Calculated properties

Within DFT (PBE), FeNiSi4 in P4/mmm is found to have a unit cell dimension a of 3.812 Å and a lattice constant c of 5.385 Å.
TiMoCN in R3m was studied in r2SCAN meta-GGA, where its unit cell dimension a equals 3.036 Å, its lattice constant c equals 15.09 Å, its theoretical density equals 7.025 g/cm³ and its mean nearest-neighbor separation equals 2.124 Å.
Within r2SCAN meta-GGA, NbV₄C₃ in No. 194 (at p = 5 GPa) is found to have a unit cell dimension a of 2.884 Å, a lattice constant c of 23.66 Å, a theoretical density of 6.483 g/cm³ and a mean nearest-neighbor separation of 2.125 Å.
Dy₈Fe₅C₁₂ in No. 12 was studied in DFT (PBE), where its unit cell dimension a equals 27.68 Å, its b-axis length equals 3.566 Å, its lattice constant c equals 7.204 Å and its conventional unit-cell parameter β equals 91.40 °.
Within DFT (PBE), ScNi₄Ga₈ in No. 139 is found to have a unit cell dimension a of 8.506 Å and a lattice constant c of 5.142 Å.
α-Ta₅Si₃ was studied in DFT (PBEsol), where its unit cell dimension a equals 6.505 Å, its lattice constant c equals 11.82 Å, its theoretical density equals 13.13 g/cm³, its mean nearest-neighbor separation equals 2.552 Å, its shortest Si–neighbor distance in the first coordination shell equals 2.396 Å and its longest Si bond length in the first coordination shell equals 2.956 Å. In the lab, it shows a = 9.88 Å (T1, tetragonal) and a density of 13.06 g/cm³ (given as specific gravity).
Within DFT (PBEsol), AuSbP₂O₇ in No. 5 is found to have a unit cell dimension a of 6.857 Å, a b-axis length of 9.419 Å, a lattice constant c of 4.704 Å, a theoretical density of 5.523 g/cm³, a mean nearest-neighbor separation of 1.666 Å and a conventional unit-cell parameter β of 102.8 °.
Sn₄S₇Se in No. 6 (-1.5% [100] uniaxial strain) was studied in PBE+D3(BJ), where its unit cell dimension a equals 6.289 Å, its b-axis length equals 3.702 Å, its lattice constant c equals 11.75 Å, its theoretical density equals 4.725 g/cm³, its mean nearest-neighbor separation equals 2.576 Å and its shortest Sn–neighbor distance in the first coordination shell equals 2.561 Å.
Within PBE+D3(BJ), Ga4TeSe3 in P3m1 is found to have a unit cell dimension a of 3.859 Å, a lattice constant c of 32.16 Å, a theoretical density of 5.153 g/cm³, a mean nearest-neighbor separation of 2.492 Å, a shortest Ga–neighbor distance in the first coordination shell of 2.444 Å and a longest Ga bond length in the first coordination shell of 2.621 Å.
δ3-MoN (+2.4% biaxial strain parallel to (0001)) was studied in DFT (PBE), where its unit cell dimension a equals 5.891 Å, its lattice constant c equals 5.581 Å, its theoretical density equals 8.708 g/cm³, its mean nearest-neighbor separation equals 2.159 Å, its shortest Mo–neighbor distance in the first coordination shell equals 2.148 Å and its longest Mo bond length in the first coordination shell equals 2.247 Å. Experimentally, unstrained MoN (hexagonal) has a density of 9.2 g/cm³ (298 K). Experimentally, unstrained MoN (hexagonal, N superlattice, P63mc) has a = 5.725, c = 5.608 Å.
SrNi2B2O6 in I4/mcm was studied in PBE+U, where its unit cell dimension a equals 9.219 Å and its lattice constant c equals 6.564 Å.
In₆Se₇ in No. 11 (-2% [100] uniaxial strain) was studied in r2SCAN meta-GGA, where its unit cell dimension a equals 9.334 Å, its b-axis length equals 4.112 Å, its lattice constant c equals 18.04 Å, its theoretical density equals 6.059 g/cm³, its mean nearest-neighbor separation equals 2.724 Å and its shortest Se–neighbor distance in the first coordination shell equals 2.649 Å. Measurements on In6Se7 (P21/m) find a = 9.433, b = 4.068 Å (300 K, powder X-ray diffraction, on the paper's own axes).